First-principles data

Formula	Space group	Case	Theory	Remark	Result	experimental value
ordered Sn0.2Si0.8C	P3m1	-	GW (G₀W₀@PBE)	-	calculated band gap 1.30 eV	-
SrRuO3	P4/mbm	-	SCAN	-	net moment 0.40 μB/atom	SrRuO3 (orthorhombic perovskite, Pnma): saturation moment per atom 0.32 μB (single crystal, magnetization)
Sc2InGaO6	P-3m1	-	MACE-MPA-0+D3(BJ) (machine-learned potential)	-	shear modulus (Hill average) 44.21 GPa; Young's modulus (Hill average) 121.1 GPa; elastic constant C11 230.4 GPa; elastic constant C12 188.2 GPa; elastic constant C13 81.13 GPa; elastic constant C33 245.6 GPa	-
Sr2MnFeO6	P4/mmm	+2.25% shear, axes [110] and [001]	r2SCAN+rVV10	-	calculated band gap 0.00 eV	-
ordered CdSe0.5Te0.5	P4/mmm	-	PET-OMat-S (machine-learned potential)	-	energy of formation -0.35 eV/atom	-
RbYCdN2	Ima2	-	DFT-LDA	doubtful: the gap is so narrow that the bands may be inverted	mean electron mass 0.26 m_e	-
InGaY2N4	Pm	-	r2SCAN meta-GGA	-	volume 15.8 Å³/atom	-
MoP	P-6m2	-1.2% biaxial strain in the (0001) plane	DFT (PBEsol)	-	strain normal to the (0001) plane 0.794 %	-
Li2TaNbO6	R-3	+2% uniaxial strain parallel to [11-20]	DFT (PBEsol)	-	lattice constant a 5.185 Å; lattice constant c 13.64 Å; density 5.957 g/cm³; mean distance to the nearest neighbour 1.985 Å; shortest distance from Ta to its first shell of neighbours 1.983 Å; longest distance from Ta to its first shell of neighbours 1.991 Å	-
Ni2PbSn2O8	R-3m	-	PBE+U	-	lattice constant a 5.998 Å; lattice constant c 16.92 Å	-
WV3C4	P-3m1	same cell size and shape as WV3N4	DFT (PBEsol)	-	mean distance to the nearest neighbour 2.065 Å; mean distance from the C site to its 6 nearest neighbours 2.081 Å	-
AuSbTe2	R3m	-	DFT (PBE)	doubtful	density of states within about 0.2 eV of the Fermi level 0.131 states/eV per atom	-